At the DFT (PBE) level, Pb₂MgMoO₆ (space group I4/m, no. 87) (-1% (001) biaxial strain) shows a strain normal to the (001) plane of 1.071 %. In the lab, MgSe (zinc blende, F-43m) shows a band gap of 4.05 eV (300 K). According to PBE0, rock-salt magnesium selenide has a theoretical smallest direct gap of 4.056 eV. According to PBE+D3(BJ), MgCuO₂ (space group Amm2, no. 38) has a density of 4.905 g/cm³, a mean distance to the nearest neighbour of 2.015 Å, a lattice constant a of 2.874 Å, a lattice constant b of 2.823 Å, a lattice constant c of 10.00 Å and a mean distance from the Cu site to its 5 nearest neighbours of 2.073 Å. According to DFT-LDA, Au₂Ge (space group P6₃/mmc, no. 194) (cell parameters taken from Au₂In) has a density of states within about 0.2 eV of the Fermi level of 0.302 states/eV per atom. At the SCAN level, a 2D sheet of antimony telluride (Sb₂Te₃) shows a mean electron effective mass of 0.10 electron masses. At the MACE-MPA-0 (machine-learned potential) level, Sr₂CaTi₂O₇ (space group I4mm, no. 107) (ε = +1.5% along [001], all other strain components zero) shows an energy relative to the unstrained cell of 2.183 meV/atom and a uniaxial stress, positive in tension of 3.517 GPa. At the DFT (PBE) level, ordered MgSn₀.₅Ge₀.₅O₃ (space group R3, no. 146) (under uniaxial strain of -1% in the [11-20] direction) shows a theoretical smallest direct gap of 3.188 eV. At the DFT (PBE) level, Cr₃MoO₁₂ (space group P4, no. 75) (remark: doubtful) shows a density of states within about 0.4 eV of the Fermi level of 0.095 states/eV per atom. According to DFT (PBE), CuAlSSe (space group R3m, no. 160) (remark: without LO-TO splitting) has a highest zone-center phonon frequency of 505 cm⁻¹. According to DFT (PBEsol), CaGeS2 (space group R-3m) (remark: without LO-TO splitting) has a highest zone-center phonon frequency of 259 cm⁻¹. In the lab, Rb2MoO4 (C2/m) shows a volume of 20.24 Å³/atom (diffraction). At the DFT (PBE) level, monoclinic rubidium molybdate shows a volume of 21 Å³ per atom. According to HSE06 hybrid DFT, AlPS₂Te₂ (space group C2, no. 5) (under biaxial strain of +3% in the (001) plane, other dimensions fixed) has a theoretical smallest direct gap of 1.230 eV. In experiments on TiS2 (C2/m), the volume is 39.12 Å³/atom (diffraction). According to DFT-LDA, cubic titanium disulfide (space group Fd-3m, no. 227) has a volume of 18 Å³ per atom. At the DFT (PBE) level, Ba2TiSnO6 (space group P4/mmm) (at 6 GPa) shows a theoretical smallest direct gap of 2.127 eV. At the DFT (PBE) level, Cr₄Nb₂Ge₅ (space group Ibam, no. 72) shows a largest spin moment on one atom of 1.910 μB. According to r²SCAN+SOC, ScGa₂BN₄ (space group P3m1, no. 156) (cell parameters taken from ScAl₂BN₄) has a theoretical band gap of 2.6 eV. According to DFT-LDA, Sr₃HfTi₂O₉ (space group Cmmm, no. 65) (at 2 GPa) has a lattice constant a of 5.529 Å, a lattice constant b of 16.59 Å, a lattice constant c of 3.937 Å, a density of 6.261 g/cm³, a mean distance to the nearest neighbour of 2.079 Å and a mean distance from the Sr site to its 12 nearest neighbours of 2.772 Å. According to DFT (PBE), tungsten trioxide (WO₃) (space group Pm-3m, no. 221) (under uniaxial strain of -1% in the [110] direction) has a lowest optical phonon at the zone centre (negative if imaginary) of -295.5 cm⁻¹. According to DFT-LDA, TiVO₄ (space group I-4m2, no. 119) (Imm2 starting structure) has a formation energy of -3.1 eV per atom. According to SevenNet-0 (machine-learned potential), ScInSi₂O₇ (space group C2, no. 5) ([010]–[001] shear strain: +4.5%) has an energy relative to the unstrained cell of 6.128 meV/atom and a shear stress of 3.601 GPa. At the DFT (PBE) level, CuAlSi2O6 (space group C2/c) shows a hole mass (harmonic mean over directions) of 5.630 m_e. At the DFT (PBEsol) level, NaCuTa₂O₆ (space group R3, no. 146) (at 2 GPa) shows a mean electron effective mass of 0.60 electron masses. At the PBE0@PBE level, Pb₂SnSe₂Te (space group I4mm, no. 107) (under uniaxial strain of -1.5% in the [100] direction) shows a theoretical smallest direct gap of 0.565 eV. At the DFT (PBE) level, rubidium nickel tribromide (RbNiBr₃) (space group P6₃/mmc, no. 194) (cell parameters taken from RbNiCl₃) shows a mean distance to the nearest neighbour of 2.726 Å and a mean distance from the Br site to its 2 nearest neighbours of 2.519 Å.